Simulation summary

We ran RPBE on the (100) PtTiSi$_{2}$ surface (Pmn2$_{1}$) (6.0 Å thick film) and found that its work function Φ is 4.30 eV.
We ran DFT-LDA on lead substituting for bismuth in BiZn (Pbca) (x_Pb = 6.25%) and found that its length of lattice vector a is 6.302 Å, its length of lattice vector b is 7.865 Å, its lattice parameter c is 8.158 Å, its ⟨d$_{NN}$⟩ (dopant site, 5-fold coordination) is 2.790 Å and its relative change in mean atomic volume is -0.288 %.
When the (10-10) surface of Sc2InN3 (P-3m1) (11.2 Å film) is calculated with r2SCAN meta-GGA, the surface energy is 3.05 J/m2.
Measurements on CaCl2 (Pnnm) find a formation enthalpy of -795.1 kJ/mol (298 K, Kubaschewski thermochemical tables). We ran DFT-LDA on CaCl$_{2}$ (Fm-3m) and found that its formation enthalpy is -2.66 eV per atom.
We ran r2SCAN meta-GGA on a neutral indium-on-antimony antisite (site 2 of 7) in GaIn$_{6}$Sb$_{7}$ (R3m) (42-site supercell) and found that its density of states within about 0.4 eV of the Fermi energy is 0.148 states/eV per atom.
When a neutral germanium vacancy (site 1 of 2) in PbSnGe$_{2}$Se$_{4}$ (Pm) (pure-element reservoirs, 32-atom supercell) is calculated with PET-MAD-S 1.6 (machine-learned potential) (remark: doubtful: it includes the strain energy of another functional's geometry), the E$_{form}$ is 1.16 eV.
We ran r2SCAN+SOC on As substituting for Te in a sheet of TiSTe (1 in 12) (remark: doubtful: it includes the strain energy of another functional's geometry) and found that its substitution energy is 0.70 eV.
When the (010) ordered Ge$_{0.5}$Si$_{0.5}$O$_{2}$ surface (Pc) (21.2 Å thick film) is calculated with GGA-PBEsol, the surface energy is 1.52 J/m2.